Simulation summary

Within r2SCAN+D3(BJ), Mo_W (site 3 of 3) in orthorhombic W3ReSe8 (space group Pmm2) (site fraction 1/6) (remark: doubtful: the average over energy may be far from the value at the Fermi level itself, and can even change the other way) is found to have a density of states within about 0.4 eV of the Fermi level of 0.212 states/eV per atom. Within PBEsol, the (001) face of tetragonal TaCu (space group P4/nmm) (15.1-Å-thick slab) is found to have a calculated band gap of 0.00 eV. Br substituting for Se (next to 3 In) in In3GaSe2S2 (space group Pm) (25% Br) was studied in PBEsol+D3, where its calculated widest gap near the Fermi level equals 0.514 eV and its calculated gap between filled and empty levels equals 0.000 eV. Within HSE06, the (100) face of tetragonal In4SbSe3 (space group I4/mmm) (11.8-Å-thick slab) is found to have a work function of 4.25 eV. Within PBEsol, cubic Hf3ZrCo4Ni4In4 (space group P-43m) is found to have a calculated band gap of 0.00 eV. Within WC, the (001) face of monoclinic Ag8Cu (space group C2/m) (10.7-Å-thick slab) is found to have a calculated band gap of 0.00 eV. Cd_Al (site 7 of 7) in tetragonal Cu5Al11 (space group P4mm) (9.09% Cd-doped) was studied in r²SCAN, where its lattice constant a equals 3.903 Å, its lattice constant c equals 15.46 Å, its mean distance from the doped site to its 12 nearest neighbours equals 2.832 Å and its change in volume per atom equals 2.443 %. In experiments on undoped Lu2Si2O7 (C2/m), the optical gap is 7.15 eV (10 K, exciton peak in synchrotron VUV luminescence excitation). Bi_Si in beta-lutetium pyrosilicate (site fraction 1/8) was studied in HSE06, where its calculated widest gap near the Fermi level equals 2.979 eV, its calculated gap between filled and empty levels equals 1.901 eV, its net spin moment of the cell equals 1 μB and its largest spin moment on one atom equals 0.366 μB. The (10-11) face of rhombohedral NiAu4Sn10 (space group R-3m) (7.9-Å-thick slab) was studied in r²SCAN, where its work function equals 4.42 eV. P_Sb in cubic Lu3Au3Sb4 (space group I-43d) (site fraction 1/16) was studied in HSE06, where its lattice constant a equals 9.761 Å, its mean distance from the doped site to its 3 nearest neighbours equals 2.580 Å and its change in volume per atom equals -1.044 %. Within PBEsol, Ag_Rh× in monoclinic AgRhF4 (space group P21/c) (supercell size: 24 atoms) (remark: doubtful: the moment doesn't fit the electron count, so bands are partly filled on this k-mesh) is found to have a net spin moment of the cell of 0.750 μB and a largest spin moment on one atom of 0.124 μB. Within PBEsol, monoclinic AuAlSeS (space group Cm) is found to have a bulk modulus of 76 GPa.